Computed values

| crystal | symmetry | case | functional | remark | mean atomic volume [A^3/atom] | experiment |
|---|---|---|---|---|---|---|
| CuCo2Ni | P4/mmm | - | optB88-vdW | - | 11.2 | - |
| BaLaFe2O6 | Fm-3m | -3% uniaxial strain along [111] | DFT-PBEsol | - | 11.2 | - |
| Mn3Cu3Sn2 | P-6m2 | - | MACE-MPA-0 (machine-learned potential) | - | 15.0 | - |
| ScHfCo2 | P4/mmm | P4/mmm order with 67% unlike pairs | DFT-PBE | - | 15.6 | - |
| Ga5AlP3Sb3 | R3 | - | DFT-PBE | - | 25.8 | - |
| Si3C2 | Imm2 | at 15 GPa | PET-MAD-S 1.6 (machine-learned potential) | - | 10.8 | - |
| TiMoN2 | P63/mmc | at 4 GPa | DFT-PBEsol | - | 9.5 | - |
| Li2MgPb | P63/mmc | - | DFT-PBEsol | - | 22.1 | Li2MgPb (Fm-3m): volume = 19.49 Å³/atom (diffraction) |
| Hf2WTiO8 | Cmm2 | -1.2% uniaxial strain along [001] | DFT-PBEsol | - | 11.6 | - |
| BiAlAsSb | R3m | - | DFT-PBEsol | - | 24.8 | - |
| IrCo | R-3m | +0.8% uniaxial strain along [11-20] | AM05 | not the ground state | 12.4 | - |
| SnSi7 | Cm | - | GFN1-xTB (tight binding) | - | 23.0 | - |
| GaAlNP | R3m | - | DFT-r2SCAN | - | 15.1 | - |
| Ta2VMn3Ga3 | Ima2 | - | DFT-PBE | - | 14.5 | - |
| AlBN2 | P3m1 | at 2 GPa | DFT (LDA) | - | 8.0 | - |
| B2NP | P-4m2 | - | DFT-r2SCAN | - | 8.7 | - |
| Pb2SrIrO6 | Fm-3m | - | CHGNet 0.3.0 (machine-learned potential) | - | 15.8 | - |
| CuAu-ordered Ga2AsSb | - | +1% biaxial strain in the (001) plane | DFT-PBEsol | - | 26.0 | - |
| GeSi7 | Cm | started as Cm | DFT-PBEsol | - | 20.4 | - |
| moissanite-6H (silicon carbide) | - | -2.4% biaxial strain in the (11-20) plane | PET-OMat-S (machine-learned potential) | - | 10.1 | unstrained SiC (6-layer polytype, P63mc): volume = 10.36 Å³/atom (diffraction) |
| antiperovskite La3InN | Pm-3m | -1% biaxial strain in the (001) plane | MACE-MPA-0 (machine-learned potential) | - | 26.5 | unstrained La3InN (Pm-3m): volume = 26.96 Å³/atom (diffraction) |
| beta-yttrium pyrosilicate | - | - | DFT-PBEsol | - | 12.9 | volume = 12.92 Å³/atom (280 K, diffraction) |
| B2 TaRu | - | - | DFT-r2SCAN | - | 15.8 | volume = 16.19 Å³/atom (diffraction) |
| HfSe2 | P42/mnm | - | PET-OMat-S+D3(BJ) (machine-learned potential) | - | 25.5 | - |
| AgSbS2 (silver antimony sulfide) | R3m | - | DFT-PBE | - | 24.1 | AgSbS2 (C2/c): volume = 23.17 Å³/atom (diffraction) |
| Zn5S3Te2 | R3m | -3% uniaxial strain along [11-20] | PET-MAD-S 1.6 (machine-learned potential) | - | 22.7 | - |
| IrCo4Al7 | Pmmm | +0.5% biaxial strain in the (001) plane | DFT-PBE | - | 15.1 | - |
| LiMg | P-6m2 | -1.5% biaxial strain in the (10-10) plane | MEAM (force field) | - | 20.7 | - |
| B2NAs | P-6m2 | - | vdW-DF | - | 15.0 | - |
| CdHgZn3S5 | R3m | -1.5% biaxial strain in the (11-20) plane | DFT-PBEsol | - | 21.2 | - |
| HfWO5 | Pmn21 | - | DFT-PBE | - | 14.5 | - |
| MoPAs | Cmc21 | +3.6% uniaxial strain along [100] | DFT-r2SCAN | - | 16.1 | - |